Calculated properties

formula & symmetry & case & experimental value & method & cell volume per atom [A^3/atom] \\
\hline
Mn2SeTe & C222 & -1% uniaxial strain along [001] & - & DFT (PBEsol) & 25.6 \\
Au$_3$CuSn$_4$ & C2/m, monoclinic & +2% (001) biaxial strain & - & optB88-vdW & 23.3 \\
TaSi$_2$ & I4/mmm, tetragonal & - & TaSi2 (P6422): volume = 14.47 Å³/atom (diffraction) & DFT (LDA) & 14.3 \\
CdTe & - & - & volume = 34.01 Å³/atom (diffraction) & rSCAN & 35.3 \\
ordered In$_{0.5}$Al$_{0.5}$P & P-4m2, tetragonal & - & - & DFT (PBE) & 23.4 \\
Y$_2$Sc$_3$N$_5$ & R-3m, rhombohedral & -3% uniaxial deformation along [0001] & - & DFT (PBEsol) & 12.2 \\
K$_2$CuLaCl$_6$ & Fm-3m, cubic & external pressure of 8 GPa & - & PET-OMAD-S (machine-learned potential) & 23.6 \\
SnSi$_2$Ge$_3$ & P3m1, trigonal & +3% (0001) biaxial strain & - & DFT (PBE) & 25.9 \\
LuBa$_2$Cu$_3$O$_6$ & P4/mmm, tetragonal & -0.8% (001) biaxial strain & unstrained LuBa2Cu3O6 (P4/mmm): volume = 14.55 Å³/atom (diffraction) & PET-MAD-S 1.6 (machine-learned potential) & 14.4 \\
CaCeZr$_2$O$_7$ & Imma, orthorhombic & - & - & MACE-MPA-0 (machine-learned potential) & 13.9 \\
B2AsSb & R3m & -2% uniaxial strain along [0001] & - & DFT (PBEsol) & 15.4 \\
MnFeNi & I4mm & +0.75% biaxial strain in the (001) plane & - & PET-OMat-S (machine-learned potential) & 11.4 \\
Tl3ClBr2 & P-6m2 & - & - & DFT (PBE) & 37.2 \\
Li$_2$LaIn & Fm-3m, cubic & - & - & DFT (r2SCAN) & 22.5 \\
ZrNbC$_2$ & P4/mmm, tetragonal & - & - & vdW-DF & 12.5 \\
LaPt$_2$GeSi & Pmm2, orthorhombic & +3% (100) biaxial strain & - & DFT (PBEsol) & 19.1 \\